Simulation summary

ZrAuIn in P-62m, (10-10) surface, 18.7 Å film / HISS / work function 4.13 eV
(010) CuAlSTe surface in Cc, film 7.9 angstroms in thickness / DFT-PBEsol / surface energy 0.46 J/m²
PbGe2Br6 in R-3m, neutral lead antisite on the germanium site (Pb_Ge), supercell size: 36 atoms / r2SCAN+rVV10 (remark: doubtful: the cells may differ in a second way, such as a distortion that only some of them made, so their differences needn't come from the stated change) / largest shift of a host atom 0.190 Å
SrPd4Bi2 in I4/mcm, neutral palladium antisite on the bismuth site (Pd_Bi), supercell size: 28 atoms / DFT-HSE06 / density of states within about 0.4 eV of the Fermi level 0.392 states/eV per atom
La2BiTe in I4_1/amd / DFT-HSE06 / density of states within about 0.4 eV of the Fermi level 0.395 states/eV per atom
In3Se4 in R-3m / TM / density of states within about 0.4 eV of the Fermi level 0.204 states/eV per atom
ScInGaN3 in Cc, neutral vacant scandium site (Va_Sc), vs. pure elements, 36 atoms/cell / DFT-PBEsol / formation energy 9.79 eV
(001) HfMoGe surface in Pnma, film 4.1 angstroms in thickness / DFT-r2SCAN / surface energy 2.34 J/m²
Ba2AgCu in P-1, neutral interstitial carbon atom (C_i), supercell size: 32 atoms / DFT-PBEsol / density of states within about 0.4 eV of the Fermi level 0.710 states/eV per atom
Nb5B2As in Fmmm, neutral vacant arsenic site (Va_As), supercell size: 32 atoms / DFT-r2SCAN / density of states within about 0.4 eV of the Fermi level 0.437 states/eV per atom
silver tantalate in R-3c, neutral vacant silver site (Va_Ag), supercell size: 40 atoms / PBE0 / calculated gap between filled and empty levels 0.000 eV / net spin moment of the cell 1 μB / largest spin moment on one atom 0.109 μB
MoRu2 in P6_3/mmc / DFT-r2SCAN / lattice constant a 2.741 Å / lattice constant c 13.08 Å / density 11.63 g/cm³ / mean distance to the nearest neighbour 2.679 Å / shortest distance between two atoms 2.665 Å
Ruddlesden-Popper Ba2ZrO4 in I4/mmm, Bi substituting for Ba, 1 in 10 / DFT-r2SCAN / net spin moment of the cell 1 μB / largest spin moment on one atom 0.164 μB
Cr2Co2NiPt3 in Fmmm / PET-OMat-S (machine-learned potential) / transverse speed of sound in a polycrystal 2.863 km/s / elastic Debye temperature 400.8 K
Pb6S2SeTe3 in C2/m, neutral Pb vacancy (site 2 of 2), 36-atom cell, from the pure elements / DFT-HSE06 (remark: doubtful: it includes the strain energy of another functional's geometry) / formation energy 2.64 eV
SrCo4O8 in R-3m, neutral O vacancy (site 1 of 2), 26-atom cell, from the pure elements / DFT-r2SCAN / formation energy 2.86 eV
Ba4Sc3O10 in I4/mmm, neutral vacant barium site (Va_Ba) (9-fold site), vs. pure elements, 34 atoms/cell / DFT-r2SCAN / formation energy 10.04 eV
(11-20) ordered Hf0.25Ti0.75As0.5P0.5 surface in P3m1, film 8.9 angstroms in thickness / optB88-vdW / density of states within about 0.2 eV of the Fermi level 0.635 states/eV per atom
(110) Ni5CuAl4 surface in P4/mmm, film 6.1 angstroms in thickness / DFT-PBEsol / density of states within about 0.2 eV of the Fermi level 0.593 states/eV per atom
Zr4NiZn3 in P4/mmm / DFT-r2SCAN / density of states within about 0.4 eV of the Fermi level 0.740 states/eV per atom
LiScTi2O6 in R3 / HISS / calculated widest gap near the Fermi level 5.799 eV / calculated gap between filled and empty levels 5.799 eV
ordered Ga0.375Al0.625As in Pm, neutral vacant arsenic site (Va_As) (site 5 of 8), vs. pure elements, 64 atoms/cell / r2SCAN+D3(BJ) (remark: doubtful: it includes the strain energy of another functional's geometry) / formation energy 4.60 eV
(10-11) LaV6Sn6 surface in P6/mmm, film 12.7 angstroms in thickness / BLYP / density of states within about 0.2 eV of the Fermi level 0.692 states/eV per atom
RhNbSe2Te2 in Pm, sheet, 2 layers / HSE06+D3(BJ) / calculated band gap 0.00 eV
ordered ZrTaSe3.75S0.25 in P3m1 / HSE06+D3(BJ) / density of states within about 0.4 eV of the Fermi level 0.298 states/eV per atom
Mg8Ga in I4/mmm, Si substituting for Ga, 1 in 8 / DFT-r2SCAN / substitution energy 0.47 eV
strontium zinc oxide in Pna2_1 / DFT-HSE06 / calculated widest gap near the Fermi level 3.623 eV / calculated gap between filled and empty levels 3.623 eV [lab value: SrZnO2 (Pnma): band gap 3.95 eV (nanostructure, optical absorption edge)]
ZrSn2S2Se4, two-dimensional structure / DFT-HSE06 / calculated widest gap near the Fermi level 1.236 eV / calculated gap between filled and empty levels 1.236 eV
Au10ZnAgSb2 in I4/mmm / DFT-PBEsol / density of states within about 0.4 eV of the Fermi level 0.395 states/eV per atom / energy of mixing from Au5AgSb and Au5ZnSb in the P4/mmm structure 2.726 meV/atom
(11-20) Hf2GaC surface in R-3m, film 9.8 angstroms in thickness / DFT-HSE06 (remark: doubtful: it includes the strain energy of another functional's geometry) / surface energy 2.57 J/m²
Cs4KCuO2S in P4/mmm / DFT-HSE06 / volume 34.0 Å³ per atom
MnFeS3 in P21/m, (010) surface, 8.1 Å film / DFT-r2SCAN (remark: doubtful) / work function 5.42 eV